Ti4V2Cu3 [I4/mmm, #139] / DFT-PBE / volume: 14.5 Å³ per atom
RhAsO4 [I41md, #109] / DFT-r2SCAN / volume: 10.0 Å³ per atom
NdOBr [P4/nmm] / DFT-PBE / volume: 24.6 Å³ per atom
LiGaSiO4 [C2221, #20] / DFT-r2SCAN / volume: 11.9 Å³ per atom [experiment: LiGaSiO4 (R3): volume 11.64 Å³/atom (diffraction)]
Rb2MnF5 [Cmc21, #36] / r²SCAN+U / volume: 19.1 Å³ per atom
KSCN [Cm, #8] / DFT-r2SCAN / volume: 24.7 Å³ per atom [experiment: KSCN (Pbcm): volume 20.93 Å³/atom (diffraction)]
danburite (CaSi2B2O8) / DFT-r2SCAN / volume: 10.5 Å³ per atom [experiment: volume 10.46 Å³/atom (diffraction)]
CuPdF4 [Cc, #9] / r²SCANh / volume: 12.6 Å³ per atom
KOH·2H2O [P42mc, #105] / r²SCAN+rVV10 / volume: 8.5 Å³ per atom
GdPd3H [P4mm, #99] / DFT-r2SCAN / volume: 14.4 Å³ per atom
MgRh3H [Pm-3m, #221] / DFT-r2SCAN / volume: 11.9 Å³ per atom
MoCl4 [P2/m, #10] / r²SCAN+rVV10 / volume: 24.0 Å³ per atom
Mg2CdMnTe4 [Pnma] / r²SCAN+rVV10 / volume: 33.5 Å³ per atom
CdZn4S5 [I-4, #82] / DFT-PBE / volume: 21.2 Å³ per atom
V2WCl7 [Cm, #8] / r²SCAN+U / volume: 24.0 Å³ per atom
Cs2LiLuF6 [Fm-3m, #225] / DFT-r2SCAN / volume: 16.8 Å³ per atom